First-principles data

When InSb (#136) is calculated with DFT-LDA, the volume per atom is 35.1 Å³/atom. When InSb (F-43m) is measured, the volume is 33.85 Å³/atom (diffraction).